Simulation summary

Q: What does r2SCAN+U give for MgNi2(BO3)2 in No. 58?
A: The average volume per atom is 9.1 Å³ per atom.

Task: estimate the HSE result for Na2LiGe3S6 in No. 2.
Answer: average volume per atom 24.1 Å³ per atom

Task: estimate the r²SCAN result for CuSbTe in No. 109.
Answer: average volume per atom 28.5 Å³ per atom

Task: estimate the r2SCAN0 result for BeAl15Hf7O36(AsO4) in No. 1.
Answer: average volume per atom 10.9 Å³ per atom

When RuGa3 (P42/mnm) is measured, the volume is 17.56 Å³/atom (diffraction).
Q: What does r²SCAN give for RuGa3 in No. 136?
A: The average volume per atom is 17.6 Å³ per atom.

Q: What does HSE give for Cs2LiGe3As in R3m?
A: The average volume per atom is 31.7 Å³ per atom.

Task: estimate the r²SCAN result for CaEr4Sb4Te in No. 139.
Answer: average volume per atom 29.5 Å³ per atom

Q: What does r²SCAN give for TlMg4In7S16 in No. 10?
A: The average volume per atom is 22.4 Å³ per atom.

Task: estimate the r2SCAN+rVV10 result for NiSiTe in No. 198.
Answer: average volume per atom 17.4 Å³ per atom

Q: What does r2SCAN+rVV10 give for Na2HfO3 in No. 12?
A: The average volume per atom is 12.1 Å³ per atom.

Task: estimate the r2SCAN+rVV10 result for CsNaPdTe2 in Imm2.
Answer: average volume per atom 34.3 Å³ per atom

Task: estimate the r2SCAN+rVV10 result for NaLiAc2O2Te2 in P4/nmm.
Answer: average volume per atom 24.1 Å³ per atom